Calculated properties

At the PBE+D3(BJ) level, a sheet of Hf3S3Te2Se [#157] (1 ML) shows an electron affinity χ of 4.7 eV.
At the PBE+D4 level, a GaAl3N4(11-20) slab [#156] (4.7 Å thick layer) shows an electron affinity χ of 3.6 eV.
According to HSEsol, a sheet of GeBi2S2Te2 [#160] (1 ML) (remark: doubtful) has an electron affinity χ of 4.9 eV.
According to PBEsol, a sheet of InGaSe2 (remark: doubtful) has an electron affinity χ of 4.4 eV.
According to r2SCAN+rVV10, a sheet of NbOI2 [C2] (3 layers) has an electron affinity χ of 4.4 eV.
Experiment gives GeSe (Pnma) an electron affinity of 4.27 eV (ionisation energy less the band gap). At the PBEsol level, a sheet of α-GeSe [Pnma] (1 layer) shows an electron affinity χ of 3.5 eV.
According to PBE, the (001) surface of ferruccite (NaBF4) (3.5 Å thick layer) has an electron affinity χ of 1.8 eV.
According to PBE+D3(BJ), a phenacite-type Ge3N4(0001) slab (6.2 Å thick layer) has an electron affinity χ of 5.0 eV.
At the PBE level, a Bi2Sb2Se3Te3(010) slab [#8] (6.3 Å thick layer) shows an electron affinity χ of 4.2 eV.
At the HSE06@PBE level, a (100) film of Ga2PAs (~8 Å slab cut parallel to the {11-20} planes of the hexagonal parent structure) shows an electron affinity χ of 3.5 eV.
According to PBE, the (001) surface of HfWO4 [P21/c] (7.7 Å film) has an electron affinity χ of 3.6 eV.
At the r2SCAN level, a HfGeO4(100) slab [#65] (12.9 Å thick layer) shows an electron affinity χ of 6.5 eV.